| compound | space group | system | theory | result | lab value |
|---|---|---|---|---|---|
| Al2ZnSe4 | I-42m | (110)-plane biaxial strain: -1% | PBEsol+U | calculated smallest direct gap 2.008 eV | unstrained Al2ZnSe4 (I-4): band gap 3.5 eV (single crystal, 298 K) |
| In2Ba3O6 | I4/mmm | (110)-plane biaxial strain: +2% | M08-SO | calculated smallest direct gap 5.058 eV | - |
| Al5Sb2As3 | Cm | - | HSE06 hybrid DFT | calculated smallest direct gap 1.859 eV | - |
| SrLiNaSiO4 | I-4 | (001)-plane biaxial strain: -3% | evGW0@r2SCAN | calculated smallest direct gap 7.966 eV | - |
| Al3Ga2InSb6 | P3m1 | - | HSE06 hybrid DFT | calculated smallest direct gap 0.768 eV | - |
| Si4C3Ge | I-42m | - | BEEF-vdW | calculated smallest direct gap 0.258 eV | - |
| Al5P2AsSb2 | R3m | (0001)-plane biaxial strain: -3% | HISS+SOC | calculated smallest direct gap 1.437 eV; strain energy Es 23.40 meV atom⁻¹; avg. in-plane stress (+ = tension) -5.415 GPa | - |
| CuPt-type AlInP2 | - | - | WC | calculated smallest direct gap 1.461 eV | Al0.5In0.5P (alloy, F-43m): smallest direct gap 2.69 eV (film, 5 K) |